Within PBE, In₂HfGeO₇ in Cm, monoclinic (keeping the In₂HfSiO₇ lattice) is found to have a computed E_g (direct) of 2.673 eV.
Within PET-OMat-S+D3(BJ) (machine-learned potential), SnSSe in Cm (-1% biaxial strain in the (001) plane) is found to have an atomic volume of 24 Å³/atom.
Within r2SCAN, B2 nickel monoaluminide in Pm-3m, cubic (+2% uniaxial deformation along [111], cell otherwise fixed) is found to have a DOS within ~0.2 eV of E_F of 0.398 states/eV per atom and an average v_F of 7.430 10⁵ m/s.
In experiments on CoGe (C2/m), a = 11.65, b = 3.807, c = 4.945 Å (on the paper's own axes). In experiments on unstrained CoGe (Ni3Sn4 type, C2/m), the density is 8.24 g/cm³ (pycnometric). monoclinic cobalt monogermanide in C2/m, monoclinic (under biaxial strain of +2.4% in the (001) plane) was studied in PBEsol, where its length of lattice vector a equals 11.81 angstrom, its lattice parameter b equals 3.801 angstrom, its cell length c equals 4.799 angstrom, its crystal density equals 8.241 g/cm3, its average distance from each atom to its closest neighbor equals 2.388 angstrom and its minimum distance from Ge to its nearest neighbors equals 2.384 angstrom.
In the lab, BaMoP2O8 (C2/m) shows an ordered moment of 1.42 μB (for Mo, with a calculated covalent form factor, at 1.5 K, by neutron diffraction, on a powder). Within PBE, BaMoP₂O₈ in C2/m, monoclinic (under biaxial strain of +0.8% in the (001) plane) (remark: doubtful: differences from other cells or methods may come from unequal k-meshes, smearings or other settings) is found to have a largest local spin magnetic moment μ_spin of 1.565 μB.
As measured, SiO2 (P63/mmc) has a volume of 15.23 Å³/atom (diffraction). high tridymite (silicon(IV) oxide) was studied in PET-OMat-S (machine-learned potential), where its atomic volume equals 17 Å³/atom.
A sheet of H2CdO2 (-2% biaxial strain in its plane) was studied in PBEsol, where its EA equals 2.0 eV.
In the lab, Mg2SiO4 (Pnma) shows a = 10.19, b = 5.978, c = 4.753 Å (diffraction, on the paper's own axes) and a density of 3.21 g/cm³ (orthorhombic, 298 K). Within r2SCAN, forsterite (dimagnesium silicate) is found to have a length of lattice vector a of 10.16 angstrom, a lattice parameter b of 5.962 angstrom, a cell length c of 4.748 angstrom, a crystal density of 3.249 g/cm3, an average distance from each atom to its closest neighbor of 1.754 angstrom and a minimum distance from Mg to its nearest neighbors of 2.042 angstrom.